{"compound": "CdI2-type SnSe2", "system": "two-dimensional crystal, 2-layer slab", "method": "PBE+D3(BJ)", "mh* (harmonic average over directions) [m₀]": 0.328}
{"compound": "MoSeTe", "space_group": "P-3m1", "system": "two-dimensional crystal, 4-layer slab", "method": "LDA", "mh* (harmonic average over directions) [m₀]": 0.829}
{"compound": "BiSbSe2Te", "space_group": "C2/m", "system": "two-dimensional crystal, 1-layer", "method": "PBEsol+D3", "remark": "doubtful", "mh* (harmonic average over directions) [m₀]": 0.536}
{"compound": "MoSSe", "space_group": "Cm", "system": "two-dimensional crystal, 2-layer slab", "method": "r2SCAN+D3(BJ)", "mh* (harmonic average over directions) [m₀]": 1.202}
{"compound": "Rb2Pb2Cl3IBr2", "space_group": "Pmm2", "method": "r²SCAN", "mh* (harmonic average over directions) [m₀]": 0.226}
{"compound": "InGa3Se4", "space_group": "Cm", "system": "two-dimensional crystal, 2-layer slab", "method": "r2SCAN+D3(BJ)", "remark": "doubtful", "mh* (harmonic average over directions) [m₀]": 3.240}
{"compound": "WS2", "space_group": "P63/mmc", "lab value": "WS2 (single layer, P63/mmc): hole mass 0.39 m_e (monolayer, film, 300 K, parabolic fit of ARPES bands)", "method": "rev-vdW-DF2", "mh* (harmonic average over directions) [m₀]": 0.619}
{"compound": "Mg4TeS3", "space_group": "Pm-3m", "method": "PBEsol", "mh* (harmonic average over directions) [m₀]": 0.404, "Hill-averaged shear modulus GH [GPa]": 45.61, "E_Hill [GPa]": 111.8, "frequency of the highest optical mode at Γ in the computed cell [cm-1]": 339.6, "energy relative to the composition-weighted average of MgTe and MgS in their Fm-3m forms [meV/atom]": 120.9, "ν_VRH": 0.226}
{"compound": "GaAlO3", "space_group": "R32", "method": "r2SCAN+D4", "mh* (harmonic average over directions) [m₀]": 1.526}
{"compound": "YInGe2O7", "space_group": "C2", "method": "LDA", "mh* (harmonic average over directions) [m₀]": 1.238}
{"compound": "MgZnGe2O6", "space_group": "R3", "method": "PBEsol", "mh* (harmonic average over directions) [m₀]": 2.172, "Hill-averaged shear modulus GH [GPa]": 81.36, "E_Hill [GPa]": 212.0, "c11 [GPa]": 355.3, "c12 [GPa]": 147.6, "c13 [GPa]": 90.61}
{"compound": "WSSe", "space_group": "R3m", "system": "two-dimensional crystal, 1-layer", "method": "PBE+rVV10L", "mh* (harmonic average over directions) [m₀]": 0.474}